DFT results

Task: estimate the HSE06@PBE result for an As2 Ga3 P1(100) slab (I-4m2) (7.9 Å film).
Answer: ionization potential 5.43 eV

Q: What does PBE+D3(BJ) give for a free-standing 2D crystal of GaTe (gallium monotelluride) (R3m) (2 layers) (remark: doubtful)?
A: The ionization potential is 4.89 eV.
As measured, GaTe (C2/m) has an ionisation energy of 4.95 eV.

Task: estimate the DFT (PBE) result for an Al2 N1 P1(11-20) slab (P3m1) (10.5 Å film).
Answer: ionization potential 5.03 eV

Q: What does HSE06@PBE give for a free-standing 2D crystal of S1 Se1 Zr1 (P3m1) (3 layers) (remark: doubtful)?
A: The ionization potential is 6.09 eV.

Q: What does MS2 give for a free-standing 2D crystal of Bi2 Br1 Cl3 I2 (remark: doubtful)?
A: The ionization potential is 7.29 eV.

Task: estimate the HSE06@PBE result for the (001) face of ZnSnO₃ (zinc tin trioxide) (C2/m) (17.4 Å film).
Answer: ionization potential 9.10 eV

Q: What does hybrid DFT (HSE06) give for a NaCl-type caesium fluoride(110) slab (17.1 Å film)?
A: The ionization potential is 6.56 eV.

Task: estimate the PBE+D4 result for the (11-20) surface of CsRbH2 (R-3m) (6.4 Å film).
Answer: ionization potential 2.86 eV

Task: estimate the r²SCAN+rVV10 result for a free-standing 2D crystal of 3R-molybdenum(IV) sulfide (1 layer).
Answer: ionization potential 6.13 eV
When MoS2 (2H monolayer, P63/mmc) is measured, the ionisation energy is 6.02 eV (monolayer, UPS).

Q: What does DFT (PBE) give for an In2 S1 Te1(100) slab (Pmn2₁) (8.5 Å film)?
A: The ionization potential is 5.31 eV.

Task: estimate the r²SCAN+rVV10 result for an orthorhombic KCNS(010) slab (13.1 Å film).
Answer: ionization potential 6.21 eV

Q: What does RPBE give for the (11-20) surface of Sn2PbSeTe2 (P3m1) (4.4 Å film)?
A: The ionization potential is 4.49 eV.

Task: estimate the DFT-LDA result for a Ge2 Si1(100) slab (C2/m) (11.9 Å film, hydrogen-capped).
Answer: ionization potential 4.36 eV

Q: What does HSEsol give for a w-boron nitride(11-20) slab (P6₃mc) (12.8 Å film)?
A: The ionization potential is 7.60 eV.

Task: estimate the DFT (PBEsol) result for a Hg1 S1 Se1 Zn1(11-20) slab (P3m1) (4.0 Å film).
Answer: ionization potential 5.86 eV

Task: estimate the PBEsol+D3(BJ) result for a sheet of Bi2S2Se (remark: doubtful).
Answer: ionization potential 6.04 eV

Task: estimate the rSCAN result for the (001) face of hydrophilite (calcium dichloride) (8.2 Å film).
Answer: ionization potential 7.52 eV

Task: estimate the DFT-LDA result for a free-standing 2D crystal of S1 Sb2 Te2 (R3m) (1 layer) (remark: doubtful).
Answer: ionization potential 5.07 eV

Task: estimate the rev-vdW-DF2 result for a free-standing 2D crystal of Ge1 Se4 Sn3 (Cm) (2 layers) (remark: doubtful).
Answer: ionization potential 3.87 eV

Task: estimate the vdW-DF-cx result for a free-standing 2D crystal of Bi2 Ge1 Te4 (R-3m) (1 layer).
Answer: ionization potential 5.35 eV

Task: estimate the RPBE result for the (100) face of GaNbO₄ (gallium orthoniobate) (C2/m) (11.9 Å film).
Answer: ionization potential 7.53 eV

Task: estimate the DFT (PBE) result for a pyrite-type platinum diantimonide(001) slab (Pa-3) (13.1 Å film) (remark: doubtful: the k-points may have missed a band edge, or a crossing of bands).
Answer: ionization potential 4.58 eV

Q: What does DFT (r2SCAN) give for a rutile-type silicon(IV) oxide(100) slab (10.6 Å film)?
A: The ionization potential is 9.01 eV.
Experiment gives SiO2 (amorphous) an ionisation energy of 9.4 eV.

Q: What does PBE0@PBE give for a free-standing 2D crystal of Pt1 S1 Se3 Sn1?
A: The ionization potential is 6.31 eV.

Task: estimate the DFT (PBEsol) result for a Ge1 N4 Si1 Sn1(100) slab (P2₁/m) (14.2 Å film).
Answer: ionization potential 5.03 eV

Q: What does DFT (PBE) give for a Mg5 O6 Zn1(100) slab (C2/m) (12.8 Å film)?
A: The ionization potential is 5.08 eV.

Q: What does PBE+D3(BJ) give for a free-standing 2D crystal of Bi1 Cl4 Li1 (C2/m) (2 layers)?
A: The ionization potential is 7.46 eV.

Q: What does DFT (PBE) give for the (110) surface of zinc-blende GaP (F-43m) (7.8 Å film)?
A: The ionization potential is 5.37 eV.
Measurements on the (110) surface of GaP (F-43m) find an ionisation energy of 5.95 eV ((110) face).

Q: What does HSEsol give for a thin (110)-oriented layer of TiO₂ (titanium(IV) oxide) (about 12 Å thick)?
A: The ionization potential is 7.84 eV.

Task: estimate the DFT (PBEsol) result for a gamma-phosphorus(V) nitride(100) slab (3.9 Å film).
Answer: ionization potential 5.06 eV

Task: estimate the DFT (r2SCAN) result for a wurtzite aluminium nitride(11-20) slab (9.4 Å film).
Answer: ionization potential 6.07 eV
Experimentally, AlN (P63mc) has an ionisation energy of 9.5 eV (air-exposed epitaxial film, unchanged after sputter and anneal, synchrotron ARUPS).

Task: estimate the DFT (PBE) result for an Al2 Ga1 N3(11-20) slab (P3m1) (9.4 Å film).
Answer: ionization potential 5.67 eV